1. HfZr2VSe8 (space group P3m1, #156): rev-vdW-DF2 V/N 23.7 A^3/atom
2. TiGeO4 (space group Cmmm, #65): PBE+U V/N 10.5 A^3/atom
3. SnZnO2 (space group P21/m, #11): PBE+D3(BJ) V/N 15.1 A^3/atom
4. ordered In0.5Ga0.5N (space group P3m1, #156), +3% equibiaxial strain in (11-20): GFN1-xTB (tight binding) V/N 15.5 A^3/atom
5. ordered Sc0.8Al0.2N (space group C2/m, #12), -1.5% equibiaxial strain in (010): PET-OMAD-S (machine-learned potential) V/N 10.4 A^3/atom
6. SnHgSeTe (space group R3m, #160): DFT-LDA V/N 26.1 A^3/atom
7. ordered Ge0.3Si0.7 (space group R3m, #160), +2% equibiaxial strain in (0001): DFT (PBEsol) V/N 21.4 A^3/atom
8. ScGaZnO4 (space group R3m): DFT (PBEsol) V/N 11.3 A^3/atom
9. ordered MoS0.75Se1.25 (space group P3m1, #156), P3m1 chemical order, 15% hetero-pairs: DFT-LDA V/N 18.6 A^3/atom
10. simple cubic elemental tin: DFT (PBE) V/N 29.5 A^3/atom [observed: Sn (I41/amd): volume 27.06 Å³/atom (298 K, diffraction)]
11. Al4SbP3 (space group P-43m), +2% uniaxial strain along [001]: AM05 V/N 22.7 A^3/atom
12. Ti3AlN4 (space group R-3m): DFT-LDA V/N 8.9 A^3/atom
13. In2AlPSb2 (space group Imm2, #44): MACE-MPA-0 (machine-learned potential) V/N 30.1 A^3/atom
14. Bh CoPt (space group P-6m2, #187), P = 6 GPa: DFT (PBEsol) V/N 12.8 A^3/atom [observed: CoPt (P4/mmm) at ambient pressure: volume 13.34 Å³/atom (diffraction)]
15. Hf5Zr2N7 (space group C2/m): vdW-DF-cx V/N 11.6 A^3/atom
16. scheelite-type sodium technetate(VII): DFT (PBEsol) V/N 13.7 A^3/atom